1. SiP (silicon phosphide) [P$\bar{3}$m1, No. 164], -2% biaxial strain parallel to (0001): r2SCAN+rVV10 computed electronic band gap 0.74 eV; vs observed: unstrained SiP (Cmc21): band gap 1.71 eV
2. Hf$_4$ZnP [I422, No. 97]: WC mean atomic volume 18.1 A^3/atom
3. Mg2CdSc6In3 [C2/m], +2.4% biaxial strain in the (100) plane: HISS computed electronic band gap 0.00 eV
4. ordered Mg$_{0.5}$Cd$_{0.5}$Be$_2$Te$_3$ [P3, No. 143]: DFT-HSE06 (remark: doubtful: it includes the strain energy of another functional's geometry) ΔE$_{mix}$ vs. P31m Be$_5$CdTe$_6$ and P31m Mg$_5$CdTe$_6$ 43.96 meV atom⁻¹
5. Cu₂HgSnTe₃Se [Cm, No. 8]: HISS mean atomic volume 28.6 A^3/atom
6. Pt$_2$CuAu [I4/mmm, No. 139]: DFT-r2SCAN E$_f$ -0.02 eV atom⁻¹
7. GaAsSiTe [P3m1, No. 156]: GW (G0W0@HSE06) computed electronic band gap 1.05 eV
8. alpha-cadmium sulfate: r2SCANh computed direct band gap 5.261 eV
9. CaCuTeF [P4/nmm, No. 129]: PBEsol+SOC B$_0$ 64 GPa
10. BaZn2GaSn [Fmm2]: GAM mean atomic volume 25.8 A^3/atom
11. ordered In$_{0.4}$Ga$_{0.2}$Al$_{0.4}$As [R3m, No. 160]: DFT-r2SCAN mean atomic volume 25.0 A^3/atom
12. ordered Rb$_{0.5}$Li$_{0.5}$Br [Immm, No. 71], 1.5 GPa: HSE06+BSE refractive index at λ = 589 nm from the Bethe–Salpeter equation 1.845
13. MgZn$_5$S$_2$Te$_4$ [P3m1, No. 156]: DFT-r2SCAN (remark: without LO-TO splitting) ω$_{max}$(Γ) 323 cm-1
14. LaAgIn$_3$ [I4mm, No. 107]: MACE-MPA-0 (machine-learned potential) lowest zone-center optical phonon frequency (negative if imaginary) 41.66 cm-1
15. AgAlO2 [I-42d]: MACE-MPA-0+D3(BJ) (machine-learned potential) (remark: without LO-TO splitting) ω$_{max}$(Γ) 792 cm-1; vs observed: AgAlO2 (3-layer polytype, R-3m): highest zone-centre phonon 711 cm⁻¹ (powder, Raman)
16. T2-MgAl$_2$C$_2$: DSH computed electronic band gap 2.60 eV